* Hf₂Se (space group P6₃/mmc, no. 194): MS-PBEl average volume per atom 20.6 A^3/atom
* Pb2SeS (space group C2/m): PBEsol (remark: without LO-TO splitting) highest phonon wavenumber at q = 0 (without LO–TO splitting) 203 cm⁻¹
* Al₂Ag₄TiSc (space group P4/mmm, no. 123): r2SCAN volumetric mass density 7.061 g/cm3, avg. NN distance rNN 2.791 angstrom, lattice parameter a 4.571 angstrom, cell length c 6.509 angstrom, ⟨dNN⟩ (Ag site, 14-fold coordination) 2.992 angstrom
* YPd2Sn (space group Fm-3m), at 7.5 GPa: PBEsol average volume per atom 17.8 A^3/atom; vs measured: YPd2Sn (Fm-3m) at ambient pressure: volume = 18.81 Å³/atom (diffraction)
* In₂AgAsS₂ (space group I4̄m2, no. 119), at 1 GPa: LDA (remark: without LO-TO splitting) highest phonon wavenumber at q = 0 (without LO–TO splitting) 306 cm⁻¹
* LiB (space group P63/mmc): HSEsol (remark: without LO-TO splitting) highest phonon wavenumber at q = 0 (without LO–TO splitting) 1414 cm⁻¹
* AgYAl4 (space group Immm): PBEsol polycrystalline longitudinal sound velocity 5.068 km s⁻¹, polycrystalline shear wave velocity 2.706 km s⁻¹, Debye temperature derived from elastic moduli 337.7 K
* PdK₂Se₂ (space group Cmc2₁, no. 36), on the lattice of K2PdS2: r2SCAN (remark: without LO-TO splitting) highest phonon wavenumber at q = 0 (without LO–TO splitting) 257 cm⁻¹
* GaAgZr (space group Amm2, no. 38): r2SCAN formation energy from the elements -0.37 eV/atom
* BiPbAg (space group C2/m, no. 12): r2SCAN theoretical E_gap 0.00 eV
* Cd₂Sc (space group P6/mmm, no. 191), on the lattice of ScZn2: HSE12s (remark: without LO-TO splitting) highest phonon wavenumber at q = 0 (without LO–TO splitting) 263 cm⁻¹
* 3C-SiC (space group F-43m), +1.5% biaxial strain in the (110) plane: rSCAN theoretical direct gap Eg,dir 4.854 eV; vs measured: unstrained SiC (cubic, F-43m): smallest direct gap = 6.0 eV (300 K)
* ordered Si₂.₅Ge₀.₅C₂ (space group I4̄, no. 82): PET-MAD-S 1.6 (machine-learned potential) bulk elastic modulus 178 GPa
* HgSn₃SeTe₃ (space group Amm2, no. 38): HSE06 theoretical E_gap 0.00 eV
* KB₂SbO₆ (space group R3̄, no. 148): SevenNet-l3i5 (machine-learned potential) bulk elastic modulus 56 GPa
* Al₂TaHf₃C₂ (space group P3m1, no. 156): optB88-vdW average DOS within approximately ±0.2 eV of the Fermi level 0.345 states/eV per atom
* SnLa₂SrO₆ (space group R3̄, no. 148), -1.5% uniaxial strain along [11-20]: HSE06 theoretical E_gap 5.39 eV
* Ga₂Cr (space group P6/mmm, no. 191): r2SCAN (remark: without LO-TO splitting) highest phonon wavenumber at q = 0 (without LO–TO splitting) 234 cm⁻¹
* ZnNiNa₂O₄ (space group P2/m, no. 10), -1.2% uniaxial strain along [100]: AM05 average DOS within approximately ±0.2 eV of the Fermi level 0.417 states/eV per atom
* Al₈Si (space group I4/mmm, no. 139): PBEsol+D3(BJ) average DOS within approximately ±0.2 eV of the Fermi level 0.406 states/eV per atom
* GeAlSbSe (space group P3m1, no. 156): SevenNet-l3i5+D3(BJ) (machine-learned potential) stiffness matrix element C44 7.62 GPa, VRH Poisson's ratio 0.233
* GaNb₂C MAX phase (space group P6₃/mmc, no. 194): rVV10 formation energy from the elements -0.52 eV/atom
* ordered Hf₁.₅Zr₀.₅InC (space group P3m1, no. 156): MACE-MPA-0 (machine-learned potential) shear modulus (VRH average) 82.74 GPa, modulus of elasticity (Hill average) 205.8 GPa, stiffness matrix element C11 245.9 GPa, stiffness matrix element C12 86.40 GPa, stiffness matrix element C13 71.16 GPa, stiffness matrix element C33 253.1 GPa
* TiHg₂Se₂S₂ (space group Fmm2, no. 42): PBEsol formation energy from the elements -0.51 eV/atom
* HgAlTeBr (space group P3m1): PBEsol electron effective mass m* 0.30 m0
* MnCdSe₂ (space group Pmm2, no. 25): MACE-MPA-0 (machine-learned potential) (remark: not the ground state) formation energy from the elements -0.53 eV/atom
* CaSr₂F₆ (space group Immm, no. 71): PBEsol formation energy from the elements -3.95 eV/atom
* MgLa4Zn (space group P4/mmm): PBEsol (remark: without LO-TO splitting) highest phonon wavenumber at q = 0 (without LO–TO splitting) 206 cm⁻¹
* Sn₃S₂Se₄ (space group P3m1, no. 156), -0.5% uniaxial strain along [0001]: SevenNet-l3i5+D3(BJ) (machine-learned potential) E_strained − E_unstrained 0.041 meV atom⁻¹, σ (uniaxial, tension positive) -0.107 GPa
* Ta2VB4 (space group Immm): HSE06 lowest optical phonon frequency at Γ (imaginary shown as negative) 161.5 cm⁻¹
* LaLuNb2O8 (space group I-4): HSE06 theoretical direct gap Eg,dir 5.650 eV
* ordered Mg₀.₆Zn₀.₄Se (space group C2/m, no. 12): GW (G0W0@r2SCAN) theoretical direct gap Eg,dir 1.623 eV